Ta3Co4Al [P4/mmm, #123]; r2SCAN meta-GGA; theoretical bandgap 0.0 eV
Ga3Al4P6Sb [R3m, #160], at the lattice parameters of Ga3Al4P6As; HSE06 hybrid DFT; theoretical bandgap 0.3 eV
Cu2CdSiS4 [Pmn21]; HSE06 hybrid DFT; theoretical bandgap 2.4 eV [expt.: band gap 2.45 eV (orthorhombic)]
SrTlO6I [P312, #149], [1-100] axis strained uniaxially by -1%; HSE06 hybrid DFT; theoretical bandgap 3.4 eV
WNb2Pt [Amm2]; HSE06 hybrid DFT; theoretical bandgap 0.0 eV
Ga5Al3N4As4 [R3m, #160]; rSCAN; theoretical bandgap 0.0 eV
Si3As4 [P-43m, #215], under uniaxial strain of -4.5% in the [111] direction, other dimensions fixed; PBE0; theoretical bandgap 1.3 eV
MnRh2WO8 [Cmmm, #65]; DFT (PBEsol); theoretical bandgap 0.0 eV
UCo2P2 [P4/nmm]; HSE06 hybrid DFT; theoretical bandgap 0.0 eV
HfSi5N8 [I-4]; vdW-DF3-opt2; theoretical bandgap 3.4 eV
CuAl2AsSe2 [I-4m2], on the lattice of CuAl2PSe2; M06-2X; theoretical bandgap 4.5 eV
Hf2TiSe6 [R-3], on the lattice of Hf2ZrSe6; evGW0@r2SCAN; theoretical bandgap 1.5 eV
Hf2NbSe2Te4 [P3m1, #156], +3% equibiaxial strain in (0001); HSE06+D3(BJ); theoretical bandgap 0.0 eV
Cd3BeS2Te2 [Pm], +1.5% biaxial strain in the (001) plane; r2SCAN meta-GGA; theoretical bandgap 0.8 eV
manganese ditelluride [R-3m, #166], -2.4% equibiaxial strain in (0001); rMS-RPBEl; theoretical bandgap 0.0 eV
MgNi2Ga [Fm-3m, #225]; HSE06 hybrid DFT; theoretical bandgap 0.0 eV
InAl3PAs3 [Pmm2], -0.8% uniaxial strain along [001]; DFT (PBEsol); theoretical bandgap 1.2 eV
InTlH6 [Fm-3m, #225]; HSE06 hybrid DFT; theoretical bandgap 0.0 eV
Pb4Ga4GeS12 [P-421c, #114], +3.6% equibiaxial strain in (001); HSE06 hybrid DFT; theoretical bandgap 3.3 eV [expt.: unstrained Pb4Ga4GeS12 (P-421c): band gap 2.35 eV (optical spectrum)]
BiSH [P3m1]; rev-vdW-DF2; theoretical bandgap 0.0 eV
CdZn4Se3Te2 [Cm, #8], -0.8% equibiaxial strain in (001); vdW-DF-cx; theoretical bandgap 0.6 eV
calcium tin oxide [R-3, #148], -4.5% equibiaxial strain in (0001); r2SCAN meta-GGA; theoretical bandgap 4.2 eV [expt.: unstrained CaSnO3 (R-3): band gap 4.4 eV (powder, optical absorption)]
Ga8PAs4Sb3 [R3m]; HSE06 hybrid DFT; theoretical bandgap 0.2 eV
TiCu3Al [Cmcm]; HSE06 hybrid DFT; theoretical bandgap 0.0 eV